With GGA-PBEsol, we obtain for Sn2GeSiO8 in I-4 an elastic constant C44 of 37.89 GPa, a Poisson's ratio (Hill average) of 0.368, a longitudinal speed of sound in a polycrystal of 6.561 km/s, a transverse speed of sound in a polycrystal of 2.997 km/s and an elastic Debye temperature of 465.4 K. Calculations on BiTi6Sb in P-6m2 with SevenNet-l3i5 (machine-learned potential) yield an elastic constant C44 of 5.92 GPa. With PET-OMat-S (machine-learned potential), we obtain for w-InN an elastic constant C44 of 52.71 GPa, a Poisson's ratio (Hill average) of 0.294, a Vickers hardness (empirical estimate) of 8.567 GPa, a longitudinal speed of sound in a polycrystal of 5.408 km/s, a transverse speed of sound in a polycrystal of 2.921 km/s and an elastic Debye temperature of 384.5 K. Experiment gives InN (P63mc) a Vickers hardness of 11.2 GPa and a Debye temperature of 660 K (wurtzite, calorimetric, calorimetry). Experiment gives InN (P63mc) a C44 of 55 GPa (film, grazing-incidence inelastic x-ray scattering). With LDA, we obtain for BiSc in Fm-3m (in the unit cell of ScSb) an elastic constant C44 of 20.75 GPa. Calculations on ordered Ga0.5Al0.5P in P-4m2 with GFN1-xTB (tight binding) yield an elastic constant C44 of 47.84 GPa. Calculations on HgMn2S3 in P3m1 with MACE-MPA-0 (machine-learned potential) yield an elastic constant C44 of 9.22 GPa. Calculations on HfZrN2 in P4/mmm with SevenNet-l3i5 (machine-learned potential) yield an elastic constant C44 of 93.74 GPa, a Poisson's ratio (Hill average) of 0.295, a longitudinal speed of sound in a polycrystal of 6.343 km/s, a transverse speed of sound in a polycrystal of 3.420 km/s and an elastic Debye temperature of 497.0 K. Calculations on ordered CaBr1.5I0.5 in P-6m2 with SevenNet-0 (machine-learned potential) yield an elastic constant C44 of 6.44 GPa and a Poisson's ratio (Hill average) of 0.388. With MACE-MPA-0 (machine-learned potential), we obtain for NbWSi4 in I41/amd an elastic constant C44 of 163.0 GPa, a Poisson's ratio (Hill average) of 0.230, a longitudinal speed of sound in a polycrystal of 7.776 km/s, a transverse speed of sound in a polycrystal of 4.606 km/s and an elastic Debye temperature of 631.8 K. With r²SCAN, we obtain for Heusler Ru2AlTi an elastic constant C44 of 98.95 GPa, a Poisson's ratio (Hill average) of 0.307, a longitudinal speed of sound in a polycrystal of 6.610 km/s, a transverse speed of sound in a polycrystal of 3.485 km/s and an elastic Debye temperature of 482.6 K. Calculations on ordered InP0.25As0.75 in R3m with PET-OMat-S+D3(BJ) (machine-learned potential) yield an elastic constant C44 of 23.04 GPa, a Poisson's ratio (Hill average) of 0.293, a Vickers hardness (empirical estimate) of 4.013 GPa, a longitudinal speed of sound in a polycrystal of 4.129 km/s, a transverse speed of sound in a polycrystal of 2.232 km/s and an elastic Debye temperature of 244.8 K. With LDA, we obtain for Al3Ga3As5Sb in P3m1 an elastic constant C44 of 36.85 GPa, a Poisson's ratio (Hill average) of 0.256, a Vickers hardness (empirical estimate) of 6.123 GPa, a longitudinal speed of sound in a polycrystal of 5.130 km/s, a transverse speed of sound in a polycrystal of 2.940 km/s and an elastic Debye temperature of 340.9 K. Calculations on half-Heusler NiZrGe in F-43m with GGA-PBEsol yield an elastic constant C44 of 85.53 GPa. With rVV10, we obtain for MnCl2 in P-3m1 (remark: not the ground state) an elastic constant C44 of 6.65 GPa and a largest spin moment on one atom of 4.373 μB. Calculations on ordered Hf2TiSi0.5Ge0.5O8 in P-4m2 with MACE-MPA-0+D3(BJ) (machine-learned potential) yield an elastic constant C44 of 44.41 GPa, a Poisson's ratio (Hill average) of 0.357, a longitudinal speed of sound in a polycrystal of 6.636 km/s, a transverse speed of sound in a polycrystal of 3.128 km/s and an elastic Debye temperature of 460.8 K. Calculations on ordered FeSn0.25Si0.75 in R3 with SevenNet-0 (machine-learned potential) yield an elastic constant C44 of 45.49 GPa. Calculations on AlLiBa2O4 in P4/mmm with SevenNet-0 (machine-learned potential) yield an elastic constant C44 of 24.15 GPa, a Poisson's ratio (Hill average) of 0.310, a longitudinal speed of sound in a polycrystal of 4.998 km/s, a transverse speed of sound in a polycrystal of 2.625 km/s and an elastic Debye temperature of 350.0 K. Calculations on Sn3S2Se in P-3m1 (in the unit cell of Cd3S2Se) with r²SCAN yield an elastic constant C44 of 86.08 GPa, a Poisson's ratio (Hill average) of 0.367, a longitudinal speed of sound in a polycrystal of 4.865 km/s, a transverse speed of sound in a polycrystal of 2.230 km/s and an elastic Debye temperature of 270.5 K. With PET-OMat-S (machine-learned potential), we obtain for Mg6S3SeTe2 in P3m1 an elastic constant C44 of 13.14 GPa. Calculations on PbCa3F8 in P4/mmm with PET-MAD-S 1.6 (machine-learned potential) yield an elastic constant C44 of 30.93 GPa, a Poisson's ratio (Hill average) of 0.302, a longitudinal speed of sound in a polycrystal of 5.330 km/s, a transverse speed of sound in a polycrystal of 2.839 km/s and an elastic Debye temperature of 387.8 K. With GFN1-xTB (tight binding), we obtain for IrCo3Si4 in R3 an elastic constant C44 of 66.49 GPa, a Poisson's ratio (Hill average) of 0.338, a longitudinal speed of sound in a polycrystal of 5.604 km/s, a transverse speed of sound in a polycrystal of 2.770 km/s and an elastic Debye temperature of 400.3 K. Calculations on ordered Ga0.75Al0.25Sb in P-4m2 with PET-MAD-S 1.6 (machine-learned potential) yield an elastic constant C44 of 35.98 GPa, a Poisson's ratio (Hill average) of 0.265, a Vickers hardness (empirical estimate) of 4.157 GPa, a longitudinal speed of sound in a polycrystal of 4.082 km/s, a transverse speed of sound in a polycrystal of 2.309 km/s and an elastic Debye temperature of 248.6 K. Calculations on ZnInCdPt in P4mm with MACE-MPA-0 (machine-learned potential) yield an elastic constant C44 of 32.14 GPa and a Poisson's ratio (Hill average) of 0.383. Calculations on PdS in P42/mmc with PET-OMat-S (machine-learned potential) yield an elastic constant C44 of 17.00 GPa, a Poisson's ratio (Hill average) of 0.399, a longitudinal speed of sound in a polycrystal of 4.540 km/s, a transverse speed of sound in a polycrystal of 1.861 km/s and an elastic Debye temperature of 233.8 K.